{"compound": "cesium lithium thorium selenide Cs2Li2ThSe4", "space_group": "C2/m", "method": "r2SCAN+rVV10", "formation enthalpy [eV/atom]": -1.73}
{"compound": "thallium yttrium uranium selenide Tl2YUSe4", "space_group": "P2/m", "method": "r2SCAN+rVV10", "formation enthalpy [eV/atom]": -1.40}
{"compound": "barium calcium antimonide Ba3CaSb2", "space_group": "Immm", "method": "r2SCAN+rVV10", "formation enthalpy [eV/atom]": -1.09}
{"compound": "Lu3Mg2CrS8", "space_group": "R-3m", "method": "r2SCAN", "formation enthalpy [eV/atom]": -1.89}
{"compound": "EuB2Se4", "space_group": "I422", "method": "r2SCAN", "formation enthalpy [eV/atom]": -0.79}
{"compound": "CuTe2Se2", "space_group": "C2/c", "method": "r2SCAN+rVV10", "formation enthalpy [eV/atom]": -0.01}
{"compound": "Rb3MnF5", "space_group": "I4/mcm", "method": "r2SCAN+U", "formation enthalpy [eV/atom]": -2.89}
{"compound": "RhK2O2F", "space_group": "P-3m1", "method": "r2SCAN", "formation enthalpy [eV/atom]": -1.78}
{"compound": "LuPoBr", "space_group": "Pmmn", "method": "r2SCAN+rVV10", "formation enthalpy [eV/atom]": -1.55}
{"compound": "Ta3MoFe2", "space_group": "P4/mmm", "method": "r2SCAN", "formation enthalpy [eV/atom]": -0.07}
{"compound": "rubidium bismuth chromium chloride RbBiCrCl6", "space_group": "C2", "method": "r2SCAN+U+rVV10", "formation enthalpy [eV/atom]": -1.46}
{"compound": "yttrium silicide Y11Si10", "space_group": "I4/mmm", "method": "r2SCAN", "formation enthalpy [eV/atom]": -0.83}
{"compound": "thorium technetium bromide ThTcBr", "space_group": "R-3m", "method": "r2SCAN+rVV10", "formation enthalpy [eV/atom]": -0.95}
{"compound": "C14H20O2", "space_group": "P-1", "method": "r2SCAN+rVV10", "formation enthalpy [eV/atom]": -0.23}
{"compound": "cesium thallium magnesium bromide Cs2TlMg2Br7", "space_group": "I4/mmm", "method": "r2SCAN+rVV10", "formation enthalpy [eV/atom]": -1.70}
{"compound": "PdFr2Po2", "space_group": "Immm", "method": "r2SCAN+rVV10", "formation enthalpy [eV/atom]": -0.75}
{"compound": "Heusler Co2MnTi", "space_group": "Fm-3m", "method": "r2SCAN", "formation enthalpy [eV/atom]": -0.38}
{"compound": "CrRb2BrCl3", "space_group": "Aea2", "method": "r2SCAN+U+rVV10", "formation enthalpy [eV/atom]": -1.83}
{"compound": "Sr2Pd3GaSi4", "space_group": "P-4m2", "method": "r2SCAN", "formation enthalpy [eV/atom]": -0.65}
{"compound": "SrMgSb2", "space_group": "P4/nmm", "method": "r2SCAN+rVV10", "formation enthalpy [eV/atom]": -0.86}
{"compound": "potassium lithium vanadium fluoride K3Li2VF8", "space_group": "P-3m1", "method": "r2SCAN+U", "formation enthalpy [eV/atom]": -3.11}
{"compound": "C13H12Cl2O6Zn", "space_group": "P-1", "method": "r2SCAN+rVV10", "formation enthalpy [eV/atom]": -0.40}
{"compound": "Ba(BrO3)2", "space_group": "C2/c", "method": "r2SCAN", "formation enthalpy [eV/atom]": -0.75, "observed": "formation enthalpy -752.7 kJ/mol, or -0.8668 eV/atom (compiled standard thermochemical table)"}
{"compound": "IrCu3 intermetallic", "space_group": "R-3m", "method": "r2SCAN", "formation enthalpy [eV/atom]": 0.05}
{"compound": "lanthanum yttrium arsenide LaYAs2", "space_group": "P4/mmm", "method": "r2SCAN+rVV10", "formation enthalpy [eV/atom]": -1.78}
{"compound": "magnesium iron boride MgFe4B4", "space_group": "P42/n", "method": "r2SCAN", "formation enthalpy [eV/atom]": -0.15}
{"compound": "iridium silicide Ir3Si", "space_group": "I4/mcm", "method": "r2SCAN", "formation enthalpy [eV/atom]": -0.40, "observed": "formation enthalpy -36.7 kcal/mol (298 K)"}
{"compound": "La12Co5Ga intermetallic", "space_group": "C2/m", "method": "r2SCAN", "formation enthalpy [eV/atom]": -0.09}
{"compound": "EuZn2 intermetallic", "space_group": "Imma", "method": "r2SCAN", "formation enthalpy [eV/atom]": -0.32}
{"compound": "Nb11Mo intermetallic", "space_group": "Cmmm", "method": "r2SCAN", "formation enthalpy [eV/atom]": -0.02}
{"compound": "Ag5Zn4Sn intermetallic", "space_group": "P4/mmm", "method": "r2SCAN", "formation enthalpy [eV/atom]": 0.02}
{"compound": "C15H14N2", "space_group": "Fdd2", "method": "r2SCAN+rVV10", "formation enthalpy [eV/atom]": 0.00}